DFT results

GGA-PBEsol run on CoB (cobalt monoboride) (#63) finished: volume per atom = 7.6 Å³ per atom; vs observed: CoB (Pnma): volume 7.86 Å³/atom (diffraction)
AM05 run on Zn2PBr (#122) finished: volume per atom = 23.5 Å³ per atom
r²SCAN run on Co2Pt4CuAl (#8) finished: volume per atom = 13.8 Å³ per atom
r2SCAN+D3(BJ)-ATM run on ZrS2 (zirconium disulfide) (#166) finished: volume per atom = 23.5 Å³ per atom
r2SCAN+D3(BJ) run on NaO3Cl (P213) finished: volume per atom = 13.7 Å³ per atom; vs observed: volume 14.24 Å³/atom (diffraction)
r²SCAN run on SnPbGe6Se6Te2 (#6) finished: volume per atom = 26.1 Å³ per atom
SevenNet-l3i5 (machine-learned potential) run on AcLa2O4I (P4/mmm) finished: volume per atom = 21.8 Å³ per atom
MACE-MPA-0 (machine-learned potential) run on Mn2AlCoC4 (#5) finished: volume per atom = 10.1 Å³ per atom
r²SCAN run on MgHfPt2As2 (#122) finished: volume per atom = 19.1 Å³ per atom
rVV10 run on BiSeBr (P3m1) finished: volume per atom = 32.2 Å³ per atom
r²SCAN run on PdAu2Al6 (Immm) finished: volume per atom = 17.8 Å³ per atom
PET-MAD-S 1.6 (machine-learned potential) run on Ge3Si4C3 (Cm) finished: volume per atom = 14.2 Å³ per atom